Computed values

With SCAN, we obtain for Se substituting for O (site 2 of 3) in Te4O9 [R-3] (1 in 18) a computed maximum bandgap in the neighbourhood of the Fermi energy of 1.968 eV and a computed HOMO-LUMO energy gap ΔE_HL of 1.968 eV.

With HSE06, we obtain for Se substituting for As (next to 1 B) in Al4B2As3Sb3 [Cm] (11.1% Se) a computed maximum bandgap in the neighbourhood of the Fermi energy of 0.721 eV and a computed HOMO-LUMO energy gap ΔE_HL of 0.000 eV.

With TASK, we obtain for the point defect Y_Sb in tetradymite-type Sb2SeTe2 [R-3m] (1 in 14) (remark: doubtful) a computed maximum bandgap in the neighbourhood of the Fermi energy of 0.828 eV and a computed HOMO-LUMO energy gap ΔE_HL of 0.828 eV. Experimentally, undoped Sb2SeTe2 (R-3m) has a band gap of 0.34 eV (296 K, optical transmission).

Calculations on vanadium on the Ge site in alpha-PbO2-type GeO2 (1 in 8) with GW (G₀W₀@r2SCAN) (remark: doubtful) yield a computed maximum bandgap in the neighbourhood of the Fermi energy of 1.954 eV. Measurements on undoped GeO2 (rutile, P42/mnm) find a band gap of 4.68 eV.

With HISS, we obtain for a neutral Se vacancy (next to 1 Hf and 2 Sn) in HfSnPtSe6 [Cm] (27-atom cell) a computed maximum bandgap in the neighbourhood of the Fermi energy of 1.228 eV and a computed HOMO-LUMO energy gap ΔE_HL of 1.228 eV.

Calculations on a freestanding sheet of CaFAt with PBEsol yield a computed maximum bandgap in the neighbourhood of the Fermi energy of 3.254 eV and a computed HOMO-LUMO energy gap ΔE_HL of 3.254 eV.

Calculations on Zn3Mo2O9 [P21/m] with SOGGA11-X yield a computed maximum bandgap in the neighbourhood of the Fermi energy of 6.978 eV and a computed HOMO-LUMO energy gap ΔE_HL of 6.978 eV.

Calculations on the point defect Sn_Ta in Ba3CoTa2O9 [P-3m1] (1 in 4) with HSE06 (remark: doubtful) yield a computed maximum bandgap in the neighbourhood of the Fermi energy of 1.716 eV.

Calculations on the neutral point defect V_Mg in MgZn2Se3 [I-4m2] (30-atom cell) with PBEsol (remark: doubtful: the moment doesn't fit the electron count, so bands are partly filled on this k-mesh) yield a computed maximum bandgap in the neighbourhood of the Fermi energy of 1.429 eV and a computed HOMO-LUMO energy gap ΔE_HL of 0.000 eV.

Calculations on vanadium on the Hf site in SrHfO3 [R-3c] (1 in 6) with r2SCAN+D3(BJ) yield a computed maximum bandgap in the neighbourhood of the Fermi energy of 1.541 eV and a computed HOMO-LUMO energy gap ΔE_HL of 0.569 eV. Experiment gives undoped SrHfO3 (cubic perovskite, Pm-3m) a band gap of 6.1 eV.

Calculations on Cl substituting for O (site 1 of 2) in Na3Ca2TaO6 [Fddd] (1 in 12) with HSE06 yield a computed maximum bandgap in the neighbourhood of the Fermi energy of 4.106 eV, a computed HOMO-LUMO energy gap ΔE_HL of 1.054 eV and a total magnetization of the cell of 1 μ_B.

Calculations on a neutral K vacancy in CsKCdSn [Amm2] (32-atom cell) with HSE06 yield a computed maximum bandgap in the neighbourhood of the Fermi energy of 0.283 eV, a total magnetization of the cell of 1 μ_B and a largest atomic spin magnetic moment of 0.101 μ_B.